rigid-ion Morse (force field) run on Ba₃Zr₂SnO₉ in P4/mmm, no. 123 (remark: without LO-TO splitting) finished: highest zone-center phonon frequency = 835 cm⁻¹
MACE-MPA-0 (machine-learned potential) run on 2H-gold (remark: without LO-TO splitting) finished: highest zone-center phonon frequency = 129 cm⁻¹
PET-MAD-S 1.6 (machine-learned potential) run on Nb₅CN₄ in R-3m, no. 166 (remark: without LO-TO splitting) finished: highest zone-center phonon frequency = 621 cm⁻¹
r2SCAN+D3(BJ) run on arsenic(III) iodide in P6₃, no. 173, lattice fixed to that of PI₃ (remark: without LO-TO splitting) finished: highest zone-center phonon frequency = 210 cm⁻¹ [measured: unstrained AsI3 (R-3): highest zone-centre phonon 216 cm⁻¹ (solid-state vibrational spectra)]
MACE-MPA-0 (machine-learned potential) run on FeCoNi₂ in I-4m2, no. 119 (remark: without LO-TO splitting) finished: highest zone-center phonon frequency = 247 cm⁻¹
SevenNet-0 (machine-learned potential) run on IrVO₃ in R3c, no. 161 (remark: not the ground state; without LO-TO splitting) finished: highest zone-center phonon frequency = 543 cm⁻¹
PBE+D3(BJ) run on LiInO2 in R-3m, +1.5% uniaxial strain along [0001] (remark: without LO-TO splitting) finished: highest zone-center phonon frequency = 476 cm⁻¹
PET-MAD-S 1.6 (machine-learned potential) run on MgZn₃S₂Se₂ in P3m1, no. 156 (remark: without LO-TO splitting) finished: highest zone-center phonon frequency = 370 cm⁻¹